Simulation summary

Within PET-OMat-S (machine-learned potential), W₄Mo₃ (space group Fmmm, #69) (+1% biaxial strain in (001), no Poisson relaxation) is found to have an energy relative to the unstrained cell of 6.187 meV/atom and a mean in-plane stress, positive in tension of 6.013 GPa.
A nanosheet of HfS₂ was studied in DFT-PBE, where its ionization energy equals 6.40 eV.
TaWMo₂As₄ (space group Pmm2, #25) was studied in DFT-PBE, where its volume equals 16.7 Å³/atom.
Within r2SCAN0, La2TiO5 (space group Pnma) (+2% biaxial strain in the (010) plane) is found to have a calculated band gap of 6.17 eV.
Ru (space group Fm-3m) was studied in DFT (LDA), where its density of states within about 0.4 eV of the Fermi level equals 1.112 states/eV per atom.
CaRuO₂Se (space group P4/mmm, #123) (at p = 15 GPa) was studied in DFT-PBE, where its volume equals 14.5 Å³/atom.
NiPtCuAl (space group F-43m, #216) was studied in WC, where its density of states within about 0.2 eV of the Fermi level equals 0.502 states/eV per atom and its mean Fermi velocity equals 6.394 10⁵ m/s.
trigonal Te (space group P3121) (at 2 GPa) was studied in DFT (LDA) (remark: without LO-TO splitting), where its highest zone-center phonon frequency equals 126 cm-1. Experimentally, Te (P3221) at ambient pressure has a highest zone-centre phonon of 142 cm⁻¹ (Raman).
Sn₂CdZnO₄ (space group P4/mmm, #123) was studied in DFT-r2SCAN, where its lowest optical phonon at the zone centre (negative if imaginary) equals -363.2 cm⁻¹.
Within DFT-PBE, Sr₂MnOsO₆ (space group P4/mmm, #123) is found to have a density of states within about 0.2 eV of the Fermi level of 0.442 states/eV per atom, a spin polarisation near the Fermi level of 33.29 % and a largest spin moment on one atom of 3.190 μB.
In₅PAs₄ (space group Cm, #8) was studied in HSEsol, where its calculated smallest direct gap equals 0.443 eV.
A nanosheet of SnGeS₂Se₂ was studied in DFT-PBEsol (remark: doubtful), where its electron affinity equals 5.69 eV.
Within PET-OMat-S (machine-learned potential), Ta2SiGe3 (space group Amm2) is found to have a lowest optical phonon at the zone centre (negative if imaginary) of 91.70 cm⁻¹.
calcite LuBO₃ (-1% biaxial strain parallel to (0001)) was studied in r2SCAN+D3(BJ), where its calculated smallest direct gap equals 6.082 eV.
LaPd₂Ge₂ (space group I4/mmm, #139) (+6.75% [100]/[001] shear strain) was studied in DFT-r2SCAN, where its mean distance to the nearest neighbour equals 2.648 Å, its shortest distance from La to its first shell of neighbours equals 3.196 Å and its longest distance from La to its first shell of neighbours equals 3.509 Å.
CaFe₄Sb₁₂ (space group Im-3, #204) (with the lattice vectors of SrFe₄Sb₁₂) was studied in RPBE (remark: doubtful), where its density of states within about 0.4 eV of the Fermi level equals 0.516 states/eV per atom and its spin polarisation near the Fermi level equals -68.72 %.